Computed values

* monoclinic KSb2 in C2/m, No. 12: DFT-r2SCAN length of lattice vector a 13.46 Å, lattice parameter b 4.177 Å, lattice parameter c 8.559 Å, angle between the a and c axes of the conventional cell 103.9 °; vs observed: a = 14.055, b = 4.233, c = 7.053 Å (single crystal, 120 K, single-crystal X-ray diffraction, on the paper's own axes)
* GeSn5N8 in F-43m, Sb substituting for Sn (4-fold site), 5% Sb: DFT-r2SCAN length of lattice vector a 8.937 Å, avg. dopant–NN distance (4 neighbors) 2.024 Å, volume change per atom 0.664 %